First-principles data

DFT (PBE) run on rock-salt NbC finished: DOS within ~0.2 eV of E_F = 0.371 states/eV per atom, ⟨v_F⟩ = 8.021 10⁵ m/s, G_H = 207.3 GPa, polycrystalline Young's modulus (Hill) = 505.9 GPa, single-crystal elastic constant C11 = 660.2 GPa, single-crystal elastic constant C12 = 121.9 GPa [experiment: shear modulus = 198 GPa (room-temperature experiment of Brown et al. 1966), Young's modulus = 580 GPa, C11 = 620 GPa (rock salt, single crystal), C12 = 200 GPa (rock salt, single crystal)]